We ran PET-OMat-S (machine-learned potential) on PdAu₂In (space group P4/mmm) (remark: without LO-TO splitting) and found that its maximum zone-center phonon frequency (no LO-TO splitting) is 147 cm⁻¹.
We ran DFT-LDA on CaPbTe2 (space group P4/mmm) and found that its heat of formation is -1.07 eV atom⁻¹.
When Sr₂CuO₃ (space group Immm) (+1% uniaxial strain along [001]) is calculated with HSE06 hybrid DFT (remark: without LO-TO splitting), the maximum zone-center phonon frequency (no LO-TO splitting) is 528 cm⁻¹.
When CaSnN₂O₈ (space group C2/m) is calculated with GGA-PBEsol (remark: without LO-TO splitting), the maximum zone-center phonon frequency (no LO-TO splitting) is 1158 cm⁻¹.
We ran optB88-vdW on KIrS₂ (space group R-3m) and found that its average volume per atom is 24.2 Å^3/atom.
We ran LAK on SrGeSe₂ (space group Cm) and found that its heat of formation is -1.20 eV atom⁻¹.
When Pb₂HfZrO₆ (space group P1) (at 3 GPa) is calculated with r2SCAN meta-GGA, the average volume per atom is 14.1 Å^3/atom.
When MgSc₂HfN₄ (space group P2/m) is calculated with PET-OMAD-S (machine-learned potential), the lowest Γ-point phonon frequency excluding acoustic modes (imaginary reported as negative) is 136.8 cm⁻¹.
When GaB₂As₂Sb (space group P3m1) is calculated with HSE06 hybrid DFT, the shear sound speed (polycrystalline) is 3.708 km s⁻¹ and the elastic Debye temperature θD is 464.4 K.
We ran WC on YAuAgIn (space group F-43m) and found that its lowest Γ-point phonon frequency excluding acoustic modes (imaginary reported as negative) is 83.45 cm⁻¹.
We ran r2SCAN meta-GGA on NaCd₂InS₄ (space group I-42m) and found that its average volume per atom is 26.0 Å^3/atom.
We ran r2SCAN meta-GGA on Sn₃Si₅ (space group P-43m) and found that its density is 4.081 g/cm³, its average nearest-neighbour interatomic distance is 2.476 angstrom, its unit cell dimension a is 5.868 angstrom and its mean Si-site bond distance (CN = 4) is 2.516 angstrom.
When CdIn₂S₄ (space group I-42m) (on the lattice of CdIn2Se4) is calculated with HSE06 hybrid DFT, the theoretical bandgap energy is 2.19 eV. In experiments on unstrained CdIn2S4 (Fd-3m), the band gap is 2.2 eV (single crystal, 0 K, electrical measurements).
We ran r2SCAN meta-GGA on Ta₂SiGe₃ (space group C2) and found that its average volume per atom is 15.8 Å^3/atom.
When CsIn₄I₅ (space group I4/m) is calculated with r2SCAN meta-GGA, the direction-averaged optical dielectric constant is 5.307 and the n_avg (long-wavelength limit, mean over directions) is 2.304.
We ran DFT-LDA on Ba₂Sb₂O₇ (space group Imma) and found that its theoretical Eg (direct) is 1.592 eV.
We ran r2SCAN meta-GGA on Cs₂CaBrClI₂ (space group Immm) and found that its density is 3.716 g/cm³, its average nearest-neighbour interatomic distance is 3.163 angstrom, its unit cell dimension a is 5.446 angstrom, its cell length b is 5.742 angstrom, its lattice parameter c is 19.29 angstrom and its average distance between Cl and its 2 nearest neighbours is 2.723 angstrom.
We ran CAM-B3LYP on Mg₃CdO₄ (space group P-6m2) and found that its theoretical Eg (direct) is 6.250 eV.
When MoSi2-type FeAl₂ (space group I4/mmm) is calculated with r2SCAN meta-GGA, the c33 is 239.3 GPa, the c44 is 191.3 GPa, the ν_VRH is 0.183, the longitudinal sound speed in the polycrystalline material is 8.361 km s⁻¹, the shear sound speed (polycrystalline) is 5.209 km s⁻¹ and the elastic Debye temperature θD is 738.0 K.
When FeAlGe (space group P4/nmm) is calculated with PET-OMat-S (machine-learned potential), the average volume per atom is 14.4 Å^3/atom.
When Ti2Os3P2 (space group R3m) is calculated with r2SCAN meta-GGA (remark: doubtful: the gap is so narrow that the bands may be inverted), the me* is 0.55 m0.
We ran rVV10 on As₂Se₃ (space group P-3m1) (+0.8% biaxial strain in the (0001) plane) and found that its lowest Γ-point phonon frequency excluding acoustic modes (imaginary reported as negative) is 15.35 cm⁻¹.
We ran HSE06 hybrid DFT on V₇Cr (space group I4/mmm) and found that its average volume per atom is 12.8 Å^3/atom.
We ran rVV10 on HfTiSe₂Te₂ (space group P2/m) (-1% uniaxial strain along [010]) and found that its average volume per atom is 27.0 Å^3/atom.
When Ba₃SrZn₂P₂Sb₂ (space group Pm) (on the lattice of Ba3SrZn2As2Sb2) is calculated with r2SCAN meta-GGA, the lowest Γ-point phonon frequency excluding acoustic modes (imaginary reported as negative) is 43.61 cm⁻¹.
We ran GGA-PBEsol on Ba3PCl3 (space group Pm-3m) and found that its theoretical bandgap energy is 0.81 eV.
We ran GGA-PBEsol on L12 ZrAl₃ (on the lattice of ZrPt3) and found that its lowest Γ-point phonon frequency excluding acoustic modes (imaginary reported as negative) is 234.8 cm⁻¹.
When Sc₂H₂ClBr₃ (space group P3m1) is calculated with PET-MAD-S 1.6+D3(BJ) (machine-learned potential), the c44 is 8.63 GPa and the ν_VRH is 0.240.
When Au₂TiF₆ (space group P-31m) is calculated with PET-MAD-S 1.6+D3(BJ) (machine-learned potential) (remark: without LO-TO splitting), the maximum zone-center phonon frequency (no LO-TO splitting) is 618 cm⁻¹.
When ZnLi₃ (space group Pm-3m) is calculated with GGA-PBEsol, the average DOS within approximately ±0.2 eV of the Fermi level is 0.402 states/eV per atom and the average vF is 7.717 10⁵ m/s.
When GaAl₂As₂Sb (space group I-4m2) (+2.25% uniaxial strain along [100]) is calculated with r2SCAN meta-GGA (remark: without LO-TO splitting), the maximum zone-center phonon frequency (no LO-TO splitting) is 367 cm⁻¹.
When HfAuSn (space group F-43m) is calculated with r2SCAN meta-GGA, the heat of formation is -0.27 eV atom⁻¹.